Calculated properties

MEAM (force field) run on 4H-SiC (space group P6_3mc), +1.5% equibiaxial strain in (0001) finished: E_strain = 9.132 meV atom⁻¹, average in-plane stress (tensile positive) = 9.238 GPa
GFN1-xTB (tight binding) run on NaCl-type AgCl, initial structure: rock salt finished: computed energy band gap = 1.9 eV [measured: band gap = 3.25 eV]
PET-MAD-S 1.6+D3(BJ) (machine-learned potential) run on trigonal Mo3WS3Se5 (space group P3m1), under biaxial strain of +3% in the (0001) plane, other dimensions fixed finished: E_strain = 23.72 meV atom⁻¹, average in-plane stress (tensile positive) = 6.093 GPa
PBEsol+U run on trigonal TiSiO4 (space group P-3m1), using the GeSiO4 cell parameters finished: computed energy band gap = 4.0 eV
PBE+D3 run on orthorhombic GaIn2P3 (space group Imm2), +1.5% [100] uniaxial strain, lateral dimensions fixed finished: computed energy band gap = 0.7 eV
r2SCAN run on Ag3Pt (space group Pm-3m), +0.75% biaxial strain in the (001) plane finished: near-Fermi-level density of states (DOS, window half-width ≈ 0.2 eV) = 0.256 states/eV per atom, ⟨v_F⟩ = 9.428 10⁵ m/s, E_strain = 0.304 meV atom⁻¹, average in-plane stress (tensile positive) = 0.542 GPa
RPBE run on trigonal SnCd3S2Se2 (space group P3m1) finished: electron effective mass = 0.25 mₑ
PBEsol run on epsilon-CoSi finished: volume = 11 A^3/atom
LDA run on Li2CuO2 (space group C2/c), -1.5% uniaxial strain along [100] finished: lattice parameter a = 4.637 angstrom, b lattice parameter = 9.020 angstrom, cell parameter along the c axis = 4.659 angstrom, theoretical density = 3.807 g/cc, mean nearest-neighbour distance = 1.861 angstrom, shortest Cu nearest-neighbour distance = 1.814 angstrom [measured: unstrained Li2CuO2 (Immm): density = 3.68 g/cm³ (single crystal, X-ray diffraction)]
PBE run on V3Hf2Ta3C8 (space group Pm), +3% biaxial strain in the (100) plane, other dimensions held (remark: doubtful) finished: E_strain = 38.34 meV atom⁻¹
PET-OMat-S (machine-learned potential) run on monoclinic Ni8GeSi7 (space group Pm) finished: Voigt–Reuss–Hill shear modulus = 59.53 GPa, polycrystalline Young's modulus (Hill) = 158.9 GPa
optB88-vdW run on monoclinic Al2In4As5Sb (space group Cm) (remark: doubtful: it includes the strain energy of another functional's geometry) finished: E_form = -0.3 eV/atom
PBE run on Ce2SnO6 (space group P-3m1) finished: computed lowest direct bandgap = 1.715 eV
PBE run on tetragonal TiHf3O8 (space group I-42m), using the Hf3ZrO8 cell parameters finished: computed lowest direct bandgap = 3.423 eV
PBEsol run on monoclinic Ti3HfO8 (space group C2/m), under biaxial strain of +2% in the (100) plane, other dimensions fixed (remark: doubtful) finished: electron effective mass = 0.94 mₑ
PBEsol run on orthorhombic InAuNiZr2 (space group Cmmm) finished: near-Fermi-level density of states (DOS, window half-width ≈ 0.2 eV) = 0.581 states/eV per atom
r2SCAN run on CoNiAl2 (space group P4/mmm), at 16 GPa finished: volume = 11 A^3/atom
MACE-MPA-0 (machine-learned potential) run on WC-type NbN finished: bulk modulus B_0 = 408 GPa [measured: NbN (hexagonal epsilon, P63/mmc): bulk modulus = 373 GPa (ceramic, 300 K, ultrasonic measurements)]
WC run on cubic Hg2O (space group Pn-3m) (remark: doubtful) finished: near-Fermi-level density of states (DOS, window half-width ≈ 0.2 eV) = 0.427 states/eV per atom
MACE-MPA-0 (machine-learned potential) run on rhombohedral GaInPSb (space group R3m), +1.5% equibiaxial strain in (0001) finished: volume = 29 A^3/atom
PET-OMat-S (machine-learned potential) run on orthorhombic InCuPI (space group I2_12_12_1), -3% equibiaxial strain in (100) finished: E_strain = 7.461 meV atom⁻¹, average in-plane stress (tensile positive) = -1.474 GPa
PET-OMat-S (machine-learned potential) run on trigonal Pb2SnSe2Te (space group P3m1) (remark: doubtful: it includes the strain energy of another functional's geometry) finished: E_form = -0.5 eV/atom
r2SCAN run on Ba8As4OH2 (space group I4/mmm) finished: elastic Debye temperature θ_D = 211.4 K
rev-vdW-DF2 run on hexagonal BN, +1% uniaxial deformation along [11-20] finished: volume = 9 A^3/atom [measured: unstrained BN (P63/mmc): volume = 9.04 Å³/atom (diffraction)]